Y₂Ge₃Si₂ (C2/m) was studied in PET-OMat-S (machine-learned potential), where its bulk modulus B_0 equals 70 GPa.
Within DFT (PBEsol), ordered Mg₀.₅Zn₀.₅PbS₂ (I-4) (under 1 GPa) is found to have a direction-averaged hole mass m_h (harmonic mean) of 0.950 m0.
intermetallic HfNi₂Al₅ (I4/mmm) (-4.5% isotropic strain within the (001) plane) was studied in CHGNet 0.3.0 (machine-learned potential), where its mean atomic volume equals 14.3 Å³/atom.
Within ωB97X, Cs₂LiCrH₆ (cesium lithium chromium hydride) (P-3m1) (AFM, alternating (10-10) planes) is found to have a maximum local spin moment of 2.945 Bohr magnetons.
Measurements on NbRu (Pm-3m) find a volume of 16.14 Å³/atom (diffraction). Within DFT (r2SCAN), beta-NbRu is found to have a mean atomic volume of 15.8 Å³/atom.
Within rVV10, TaW₂S₂Se₄ (P3m1) is found to have a formation enthalpy of -0.69 eV/atom.
H3PO4 (Cm) was studied in r2SCANh, where its calculated energy band gap equals 7.54 eV.
CsRb₂ReO₄ (cesium rubidium rhenium oxide) (I-42m) was studied in DFT (PBEsol), where its C33 equals 30.07 GPa, its C44 equals 9.25 GPa, its VRH Poisson's ratio equals 0.322, its aggregate compressional wave velocity V_P equals 2.971 km/s, its transverse sound velocity v_t of the polycrystalline aggregate equals 1.522 km/s and its Θ_D (elastic) equals 182.7 K.
Within DFT (PBEsol), V9Mo4 (R-3m) is found to have an electronic density of states near the Fermi level (within about 0.4 eV) of 0.996 states/eV per atom.
intermetallic TiW₂Ga₃ (Cmmm) was studied in MACE-MPA-0 (machine-learned potential) (remark: without LO-TO splitting), where its maximum zone-center phonon frequency (no LO-TO splitting) equals 294 cm⁻¹.
Experimentally, unstrained Zn5In2S8 (hexagonal) has a band gap of 2.84 eV. Zn₅In₂S₈ (zinc indium sulfide) (I-4m2) (+1.6% uniaxial deformation along [110]) was studied in TM, where its calculated energy band gap equals 1.65 eV.
C16H6S6 (C2/c) (at 6 GPa) was studied in HSE06+D3(BJ), where its electron band mass equals 2.15 m0.